Computed values

Q: What does r²SCAN+D3(BJ) give for BaCaAg4S4 (C2/m) (remark: doubtful: it includes the strain energy of another functional's geometry)?
A: The formation energy is -1.06 eV per atom.

Q: What does HSE06+D3(BJ) give for Pt3TeS2Se3 (Cm)?
A: The formation energy is -0.47 eV per atom.

Q: What does MACE-MPA-0 (machine-learned potential) give for Cu3Mg2As (R-3m, #166)?
A: The formation energy is -0.16 eV per atom.

Task: estimate the MACE-MPA-0 (machine-learned potential) result for SrRb2Se2O8 (R-3m, #166).
Answer: formation energy -1.68 eV per atom

Task: estimate the LDA result for ReWS3Se (P3m1, #156) (remark: doubtful: it includes the strain energy of another functional's geometry).
Answer: formation energy -0.67 eV per atom

Q: What does BEEF-vdW give for Rh2TaMg (Fm-3m, #225)?
A: The formation energy is -0.55 eV per atom.

Q: What does r2SCAN give for AlTiB4 (P6/mmm, #191) (superlattice period 2 + 2)?
A: The formation energy is -0.55 eV per atom.

Task: estimate the HSE06 result for W3C2 (R-3c, #167).
Answer: formation energy 0.08 eV per atom

Task: estimate the vdW-DF2 result for Zn3MgNa2Rb2As4 (Fmm2, #42).
Answer: formation energy -0.50 eV per atom

Task: estimate the r²SCAN+rVV10 result for CuIrLa2C (P4/mmm, #123).
Answer: formation energy -0.41 eV per atom

Q: What does PBEsol give for CaK2Br4 (C2/m, #12)?
A: The formation energy is -2.00 eV per atom.

Q: What does HSE06 give for HgMn2Mg3Se6 (P3m1, #156) (remark: not the ground state)?
A: The formation energy is -1.10 eV per atom.

Task: estimate the MACE-MPA-0 (machine-learned potential) result for CuAgLa2 (Fm-3m, #225).
Answer: formation energy -0.19 eV per atom

Task: estimate the HSE06 result for VTlTe3 (C222_1, #20).
Answer: formation energy -0.28 eV per atom

Q: What does rev-vdW-DF2 give for Zn2Pt3CdMg2 (Immm, #71) (remark: doubtful: it includes the strain energy of another functional's geometry)?
A: The formation energy is -0.57 eV per atom.

Task: estimate the r2SCAN result for NbCrBa2S5O (I4mm, #107) (remark: not the ground state).
Answer: formation energy -1.81 eV per atom

Task: estimate the PET-OMat-S (machine-learned potential) result for PbNb3 (Cmcm, #63).
Answer: formation energy 0.16 eV per atom
In the lab, PbNb3 (Pm-3n) shows a formation enthalpy of -41.6 kJ/mol (high-temperature direct synthesis calorimetry).

Task: estimate the RPA@r²SCAN result for AuCa2As (Fm-3m, #225).
Answer: formation energy -1.00 eV per atom

Task: estimate the HSE06 result for GaNiAs (P4/nmm, #129).
Answer: formation energy -0.25 eV per atom

Task: estimate the r2SCAN result for Ag2B2SeS3 (P1, #1).
Answer: formation energy -0.28 eV per atom

Task: estimate the PBEsol result for Ga2PtV (P4/mmm, #123).
Answer: formation energy -0.35 eV per atom

Task: estimate the HSE06 result for SnSi4O9 (C2, #5).
Answer: formation energy -2.56 eV per atom

Task: estimate the r²SCAN+SOC result for Cu4HgHf (F-43m, #216).
Answer: formation energy -0.17 eV per atom

Task: estimate the PBEsol result for Zr2Rh3Si (R-3m).
Answer: formation energy -0.93 eV per atom